monoclinic Sc2YLa3Se3S3 in No. 8 was studied in r2SCAN meta-GGA (remark: without LO-TO splitting), where its highest zone-center phonon equals 303 cm-1. WNi2Al3 in P4/mmm was studied in PET-OMat-S (machine-learned potential) (remark: without LO-TO splitting), where its highest zone-center phonon equals 345 cm-1. monoclinic ordered PbS0.25Te0.75 in No. 12 (under uniaxial strain of -0.75% in the [010] direction) was studied in DFT (PBEsol) (remark: without LO-TO splitting), where its highest zone-center phonon equals 160 cm-1. Within DFT (PBEsol), tetragonal barium rhodium cobalt phosphide BaRhCoP2 in No. 119 (remark: without LO-TO splitting) is found to have a highest zone-center phonon of 385 cm-1. monoclinic ScAgSO5 in No. 15 was studied in r2SCAN meta-GGA (remark: without LO-TO splitting), where its highest zone-center phonon equals 1126 cm-1. monoclinic CaGe3S4 in No. 6 ((010) biaxial strain, ε_∥ = +2.4%, ε_⊥ = 0) was studied in r2SCAN+rVV10 (remark: doubtful: this method may have relaxed the cell to another structure than the given one; without LO-TO splitting), where its highest zone-center phonon equals 334 cm-1. tetragonal intermetallic CoCu5 in No. 123 was studied in PET-OMat-S (machine-learned potential) (remark: without LO-TO splitting), where its highest zone-center phonon equals 254 cm-1. hexagonal intermetallic AuZn5 in No. 189 (at 5 GPa) was studied in PET-OMAD-S (machine-learned potential) (remark: without LO-TO splitting), where its highest zone-center phonon equals 221 cm-1. Ni3Zn3Ge in R-3m was studied in HISS (remark: without LO-TO splitting), where its highest zone-center phonon equals 290 cm-1. tetragonal strontium gold copper germanide SrAuCuGe2 in No. 119 ((001) plane strained biaxially by +1.5%) was studied in DFT (PBEsol) (remark: without LO-TO splitting), where its highest zone-center phonon equals 214 cm-1. Within HSE06 hybrid DFT, tetragonal InKH2F4 in No. 97 (remark: without LO-TO splitting) is found to have a highest zone-center phonon of 1328 cm-1. Within MACE-MPA-0 (machine-learned potential), monoclinic lead tin mercury sulfide Pb2Sn2HgS5 in No. 8 ((010) biaxial strain, ε_∥ = +1.5%, ε_⊥ = 0) (remark: without LO-TO splitting) is found to have a highest zone-center phonon of 337 cm-1. Within DFT-LDA, cubic ruthenium silicide Ru2Si in No. 225 (remark: without LO-TO splitting) is found to have a highest zone-center phonon of 412 cm-1. monoclinic indium silicide In2Si in No. 12 was studied in DFT (PBEsol) (remark: without LO-TO splitting), where its highest zone-center phonon equals 332 cm-1. Within r2SCAN meta-GGA, monoclinic calcium scandium gallium telluride Ca2Sc3GaTe8 in No. 6 (remark: without LO-TO splitting) is found to have a highest zone-center phonon of 265 cm-1. orthorhombic beryllium zinc telluride BeZn2Te3 in No. 36 was studied in r2SCAN meta-GGA (remark: without LO-TO splitting), where its highest zone-center phonon equals 445 cm-1. tetragonal intermetallic LaSc2Ga2 in No. 139 was studied in r2SCAN meta-GGA (remark: without LO-TO splitting), where its highest zone-center phonon equals 231 cm-1. cubic intermetallic ZrIrAgIn in No. 216 was studied in MACE-MPA-0 (machine-learned potential) (remark: without LO-TO splitting), where its highest zone-center phonon equals 155 cm-1. Within vdW-DF3-opt2, α-carbon monoxide (at 1 GPa) (remark: without LO-TO splitting) is found to have a highest zone-center phonon of 2118 cm-1. In the lab, CO (P213) at ambient pressure shows a highest zone-centre phonon of 2139 cm⁻¹ (Raman scattering). rhombohedral gallium scandium oxide GaScO3 in No. 161 was studied in r2SCAN meta-GGA (remark: without LO-TO splitting), where its highest zone-center phonon equals 664 cm-1. tetragonal intermetallic Ca2Ag in No. 140 was studied in HSE06 hybrid DFT (remark: without LO-TO splitting), where its highest zone-center phonon equals 172 cm-1. hexagonal AlB2N3 in No. 186 was studied in r2SCAN meta-GGA (remark: without LO-TO splitting), where its highest zone-center phonon equals 1257 cm-1. Within DFT-LDA, tetragonal rubidium lithium tungsten oxide RbLiWO4 in No. 82 (-3.6% strain along [001], no Poisson relaxation) (remark: without LO-TO splitting) is found to have a highest zone-center phonon of 960 cm-1. Within vdW-DF2, tetragonal intermetallic ZrZnGa2 in No. 123 (remark: without LO-TO splitting) is found to have a highest zone-center phonon of 203 cm-1.